Simulation summary

Formula  Space group  System  Theory  Remark  Result  experiment
ordered PbSe0.5S0.25Te0.25  Cm, monoclinic  under uniaxial strain of -1% in the [001] direction  GFN1-xTB (tight binding)  -  lowest ω_opt(Γ) (< 0 if imaginary) 26.92 cm-1  -
CaMgGe  P63mc, hexagonal  -  PET-OMAD-S (machine-learned potential)  -  V/N 22.7 A^3/atom  -
Ba4MgAl  P4/mmm, tetragonal  keeping the Ba4MgIn lattice  SCAN+rVV10  -  DOS within ~0.2 eV of EF 0.792 states/eV per atom  -
BaBeSnO4  Cm, monoclinic  -  r2SCAN+D3(BJ)-ATM  -  hole effective mass (harmonic mean over directions) 2.740 mₑ  -
InAl4NAs4  Imm2, orthorhombic  -  MS-B86bl  -  CBM effective mass 0.10 mₑ  -
ordered LiBa0.5Ca0.5Sb  P-3m1, trigonal  -  optB88-vdW  -  C13 18.40 GPa; C33 60.26 GPa; C44 30.03 GPa; Voigt-Reuss-Hill Poisson ratio ν_VRH 0.182; polycrystalline longitudinal elastic wave velocity vl 4.181 km/s; speed of sound (shear waves, polycrystal) 2.605 km/s  -
ordered Mg0.25Cd0.5Zn0.25Te  P-42m, tetragonal  -  DFT-PBEsol  doubtful  static εr 10.6  -
Sn3Ge2C  I-4m2, tetragonal  -  DFT (r2SCAN)  without LO-TO splitting  highest optical phonon frequency at Γ 450 cm-1  -
ordered Sc0.4In0.2Al0.4N  C2/m, monoclinic  -  DFT (r2SCAN)  -  lowest ω_opt(Γ) (< 0 if imaginary) 132.8 cm-1; average electronic part of the relative permittivity 7.040; static refractive index n(0) averaged over directions 2.653  -
Mg4LaY  F-43m, cubic  (110) biaxial strain, ε∥ = -4.5%, ε⊥ = 0  r2SCAN+rVV10  -  DOS within ~0.2 eV of EF 0.844 states/eV per atom  -
Sc6Ir3NiPd2  Cmmm, orthorhombic  -  DFT (LDA)  doubtful: it includes the strain energy of another functional's geometry  formation energy referenced to the P4/mmm phases of Sc2IrPd and Sc2IrNi 6.652 meV atom⁻¹  -
CaGeO3  R-3, rhombohedral  -  hybrid DFT (HSE06)  -  computed direct band gap 6.203 eV  -
stannite Cu2HgSnTe4  -  -  AM05  -  enthalpy of formation -0.14 eV atom⁻¹  -
TiAs  P63/mmc, hexagonal  under 5 GPa  DFT (r2SCAN)  -  unit cell dimension a 3.593 Å; lattice parameter c 11.92 Å; crystal density 6.123 g/cc; mean distance to the closest neighbouring atom 2.529 Å; minimum first-shell coordination distance d_min of Ti 2.503 Å; longest Ti bond length in the first coordination shell 2.607 Å  TiAs (B_i, P63/mmc) at ambient pressure: a = 3.64, c = 12.05 Å
Ag2AlBS4  I-4, tetragonal  (001)-plane biaxial strain: +0.75%  PBEsol0  -  computed band gap Eg 3.81 eV  -
CuCd2GaSe4  I-42m, tetragonal  -  DFT (r2SCAN)  -  lowest ω_opt(Γ) (< 0 if imaginary) 50.46 cm-1; isotropic average of the lattice thermal conductivity tensor at 300 K 3.838 W m-1 K-1; lattice thermal conductivity perpendicular to the c axis at 300 K 3.855 W m-1 K-1; c-axis lattice thermal conductivity at 300 K 3.805 W m-1 K-1; orientation-averaged phonon thermal conductivity at 300 K for isotopically pure material 3.875 W m-1 K-1  -
Ga7P2Bi2Sb3  R3m, rhombohedral  -  SevenNet-l3i5 (machine-learned potential)  -  bulk modulus B0 43 GPa  -
Au3Hg2  I4/mmm, tetragonal  -  PET-OMAD-S (machine-learned potential)  -  V/N 18.4 A^3/atom  -
Ba2HfFeO6  Fm-3m, cubic  -  BEEF-vdW  -  DOS within ~0.2 eV of EF 0.191 states/eV per atom; spin polarisation of the electronic states near the Fermi level 76.17 %; largest on-site spin moment 3.326 μ_B  -
CoC2N2S2  C2/m  at 2 GPa  optB88-vdW+U  -  largest on-site spin moment 2.524 μ_B  CoC2N2S2 (C2/m) at ambient pressure: ordered moment 3.018 μB (for Co, 1.5 K, powder neutron diffraction)
SrCaPbSnO6  Pc, monoclinic  -  r2SCANh  -  computed band gap Eg 2.57 eV  -
ordered Hg0.75Zn0.25Se0.25Te0.75  Cm, monoclinic  -  MACE-MPA-0 (machine-learned potential)  -  enthalpy of formation -0.27 eV atom⁻¹  -
Cd2PtAg  P4/mmm, tetragonal  keeping the Mg2PtAg lattice  r2SCAN-L  -  DOS within ~0.2 eV of EF 0.360 states/eV per atom  -
Cd3SSeTe  Imm2, orthorhombic  -  DFT-PBEsol  -  hole effective mass (harmonic mean over directions) 0.148 mₑ; GH 15.21 GPa; VRH-averaged elastic modulus E 41.48 GPa; Voigt-Reuss-Hill Poisson ratio ν_VRH 0.363; polycrystalline longitudinal elastic wave velocity vl 3.577 km/s  -